Computed values

When SrLuCuS3 [Cmcm, No. 63] (+3% biaxial strain in the (001) plane) is calculated with PBE, the volume is 22.4 Å³ per atom. When unstrained SrLuCuS3 (Cmcm) is measured, the volume is 21.15 Å³/atom (298 K, diffraction).
We ran PBEsol on GeYSbS4 [I-4m2, No. 119] and found that its volume is 22.5 Å³ per atom.
When ZnSiN2 (zinc silicon nitride) [R3m, No. 160] is calculated with r2SCAN, the volume is 10.5 Å³ per atom.
When BaSrScTaO6 [F-43m, No. 216] is calculated with PBEsol, the volume is 13.4 Å³ per atom.
When Sc5InN6 [P2/m, No. 10] is calculated with PBE, the volume is 11.7 Å³ per atom.
We ran PET-OMat-S (machine-learned potential) on TiGe2O6 [C222, No. 21] and found that its volume is 18.1 Å³ per atom.
We ran PBE+D3(BJ) on HfPt3S8 [C2/m, No. 12] and found that its volume is 19.3 Å³ per atom.
When villiaumite (sodium fluoride) is calculated with PBE+SOC, the volume is 13.1 Å³ per atom. In the lab, it shows a volume of 12.49 Å³/atom (341 K, diffraction).